At the PET-MAD-S 1.6 (machine-learned potential) level, Ag1 F2 Na1 (space group R-3m) shows a shear modulus (Hill average) of 10.61 GPa, a Young's modulus (Hill average) of 30.02 GPa, an elastic constant C11 of 73.79 GPa, an elastic constant C12 of 40.38 GPa, an elastic constant C13 of 51.97 GPa and an elastic constant C33 of 111.7 GPa.
According to GFN1-xTB (tight binding), silver(I) bromide (space group F-43m) has a shear modulus (Hill average) of 5.59 GPa, a Young's modulus (Hill average) of 15.99 GPa, an elastic constant C11 of 42.14 GPa, an elastic constant C12 of 35.28 GPa and an elastic constant C44 of 7.77 GPa. Experiment gives AgBr (Fm-3m) a Young's modulus of 24.7 GPa. Experiment gives AgBr (rock salt, Fm-3m) a shear modulus of 8.89 GPa (298 K, Hill average of single-crystal constants, ultrasonic pulse).
According to Stillinger-Weber (force field), Hg1 S4 Se2 Zn5 (space group Cm) has a shear modulus (Hill average) of 31.18 GPa, a Young's modulus (Hill average) of 82.84 GPa, a Poisson's ratio (Hill average) of 0.328, a longitudinal speed of sound in a polycrystal of 4.854 km/s, a transverse speed of sound in a polycrystal of 2.454 km/s and an elastic Debye temperature of 293.4 K.
At the EAM (force field) level, Co1 Fe6 Pt1 (space group Amm2) shows a shear modulus (Hill average) of 85.14 GPa, a Young's modulus (Hill average) of 225.0 GPa, a Poisson's ratio (Hill average) of 0.322, a longitudinal speed of sound in a polycrystal of 5.516 km/s, a transverse speed of sound in a polycrystal of 2.829 km/s and an elastic Debye temperature of 418.0 K.
At the MACE-MPA-0 (machine-learned potential) level, Nb1 O8 W3 (space group Cm) shows a shear modulus (Hill average) of 36.57 GPa, a Young's modulus (Hill average) of 99.78 GPa, a Poisson's ratio (Hill average) of 0.364, a longitudinal speed of sound in a polycrystal of 4.873 km/s, a transverse speed of sound in a polycrystal of 2.251 km/s and an elastic Debye temperature of 307.4 K.
At the GGA-PBEsol level, O8 Si1 Sn1 Zn4 (space group I-4) shows a shear modulus (Hill average) of 31.29 GPa, a Young's modulus (Hill average) of 86.14 GPa, an elastic constant C11 of 137.4 GPa, an elastic constant C12 of 106.8 GPa and an elastic constant C13 of 102.6 GPa.
At the PET-OMat-S (machine-learned potential) level, Hg2ZnSTe2 (space group P3m1) shows a shear modulus (Hill average) of 11.08 GPa, a Young's modulus (Hill average) of 30.32 GPa, an elastic constant C11 of 49.51 GPa, an elastic constant C12 of 32.78 GPa, an elastic constant C13 of 27.34 GPa and an elastic constant C33 of 76.28 GPa.
At the GGA-PBEsol level, cubic barium tin oxide (space group Pm-3m) (with the lattice vectors of PbSnO3) shows a shear modulus (Hill average) of 110.4 GPa, a Young's modulus (Hill average) of 272.8 GPa, an elastic constant C11 of 332.0 GPa, an elastic constant C12 of 91.59 GPa and an elastic constant C44 of 104.4 GPa. Experiment gives unstrained BaSnO3 (Pm-3m) a Young's modulus of 244 GPa (powder, ultrasonic pulse-echo). Experiment gives unstrained BaSnO3 (cubic, Pm-3m) a shear modulus of 99.9 GPa (ceramic, 298 K, about 95% dense).
At the GGA-PBE level, TaAs (space group I41md) shows a shear modulus (Hill average) of 91.82 GPa, a Young's modulus (Hill average) of 234.5 GPa, an elastic constant C11 of 283.7 GPa, an elastic constant C12 of 152.2 GPa, an elastic constant C13 of 121.1 GPa and an elastic constant C33 of 235.7 GPa.
At the Stillinger-Weber (force field) level, Cd6S5Se (space group P3m1) shows a shear modulus (Hill average) of 39.64 GPa, a Young's modulus (Hill average) of 97.37 GPa, an elastic constant C11 of 114.7 GPa, an elastic constant C12 of 34.44 GPa, an elastic constant C13 of 30.10 GPa and an elastic constant C33 of 119.1 GPa.
According to GFN1-xTB (tight binding), Sn4PbGe3 (space group P3m1) has a shear modulus (Hill average) of 16.20 GPa, a Young's modulus (Hill average) of 44.63 GPa, an elastic constant C11 of 80.78 GPa, an elastic constant C12 of 51.84 GPa, an elastic constant C13 of 44.97 GPa and an elastic constant C33 of 101.7 GPa.
At the rVV10 level, Ca1 Cd1 F1 P1 (space group P4/nmm) shows a shear modulus (Hill average) of 24.16 GPa, a Young's modulus (Hill average) of 63.78 GPa, an elastic constant C11 of 123.3 GPa, an elastic constant C12 of 27.78 GPa and an elastic constant C13 of 39.46 GPa.
According to PET-OMat-S (machine-learned potential), Ir1 Mn1 Pb2 Y2 (space group P-4m2) has a shear modulus (Hill average) of 27.36 GPa, a Young's modulus (Hill average) of 72.66 GPa, an elastic constant C11 of 103.5 GPa, an elastic constant C12 of 42.53 GPa, an elastic constant C13 of 53.89 GPa and an elastic constant C33 of 134.6 GPa.
According to PET-OMat-S (machine-learned potential), Hg4 S1 Se1 Te2 (space group P4/mmm) has a shear modulus (Hill average) of 18.11 GPa, a Young's modulus (Hill average) of 48.54 GPa, an elastic constant C11 of 75.76 GPa, an elastic constant C12 of 35.84 GPa, an elastic constant C13 of 36.62 GPa and an elastic constant C33 of 85.87 GPa.
According to PET-OMat-S (machine-learned potential), zirconium mononitride (space group P6_3/mmc) has a shear modulus (Hill average) of 138.9 GPa, a Young's modulus (Hill average) of 346.9 GPa, an elastic constant C11 of 439.8 GPa, an elastic constant C12 of 135.7 GPa, an elastic constant C13 of 113.7 GPa and an elastic constant C33 of 468.1 GPa. As measured, ZrN (Fm-3m) has a shear modulus of 160 GPa and a Young's modulus of 392 GPa (polycrystal, sound velocity).
According to GGA-PBE, In1 N2 Y1 (space group P4/mmm) has a shear modulus (Hill average) of 99.30 GPa, a Young's modulus (Hill average) of 244.3 GPa, an elastic constant C11 of 296.2 GPa, an elastic constant C12 of 63.24 GPa, an elastic constant C13 of 93.41 GPa and an elastic constant C33 of 266.2 GPa.
According to GFN1-xTB (tight binding), As1 Ga3 P2 (space group P3m1) (with the lattice vectors of In3P2As) has a shear modulus (Hill average) of 26.03 GPa, a Young's modulus (Hill average) of 59.63 GPa, an elastic constant C11 of 64.24 GPa, an elastic constant C12 of 11.55 GPa, an elastic constant C13 of 8.47 GPa and an elastic constant C33 of 66.90 GPa.
According to PET-MAD-S 1.6 (machine-learned potential), C2 Si1 Ti2 V1 (space group P6_3mc) has a shear modulus (Hill average) of 125.0 GPa, a Young's modulus (Hill average) of 305.6 GPa, an elastic constant C11 of 319.6 GPa, an elastic constant C12 of 100.9 GPa, an elastic constant C13 of 123.1 GPa and an elastic constant C33 of 318.4 GPa.
At the SevenNet-0 (machine-learned potential) level, B2 MgAg (space group Pm-3m) shows a shear modulus (Hill average) of 11.91 GPa, a Young's modulus (Hill average) of 33.47 GPa, an elastic constant C11 of 62.84 GPa, an elastic constant C12 of 57.22 GPa and an elastic constant C44 of 27.65 GPa. Experiment gives MgAg (Pm-3m) a C11 of 85 GPa, a C12 of 56.35 GPa (beta', single crystal, 300 K) and a C44 of 47.55 GPa (single crystal, 300 K, ultrasonic pulse-echo).
At the MACE-MPA-0 (machine-learned potential) level, As1 Fe4 Hf2 In1 (space group R-3m) shows a shear modulus (Hill average) of 55.62 GPa, a Young's modulus (Hill average) of 146.5 GPa, an elastic constant C11 of 214.0 GPa, an elastic constant C12 of 100.2 GPa, an elastic constant C13 of 80.70 GPa and an elastic constant C33 of 249.1 GPa.
According to SevenNet-0 (machine-learned potential), Sb7 W3 (space group Im-3m) has a shear modulus (Hill average) of 30.57 GPa, a Young's modulus (Hill average) of 84.62 GPa, an elastic constant C11 of 153.9 GPa, an elastic constant C12 of 105.2 GPa, an elastic constant C44 of 35.60 GPa and a Poisson's ratio (Hill average) of 0.384.
At the MACE-MPA-0 (machine-learned potential) level, Pt2GeSi (space group Pmc21) shows a shear modulus (Hill average) of 52.45 GPa and a Young's modulus (Hill average) of 142.4 GPa.
At the PET-OMat-S (machine-learned potential) level, Fe3 Ru1 Si4 (space group R3) shows a shear modulus (Hill average) of 117.3 GPa, a Young's modulus (Hill average) of 296.3 GPa, an elastic constant C11 of 365.2 GPa, an elastic constant C12 of 128.2 GPa, an elastic constant C13 of 122.4 GPa and an elastic constant C33 of 402.8 GPa.
According to PET-MAD-S 1.6 (machine-learned potential), Hg1 Pb1 Te2 (space group P4/mmm) has a shear modulus (Hill average) of 18.32 GPa, a Young's modulus (Hill average) of 47.92 GPa, an elastic constant C11 of 68.09 GPa, an elastic constant C12 of 38.89 GPa, an elastic constant C13 of 21.32 GPa and an elastic constant C33 of 75.88 GPa.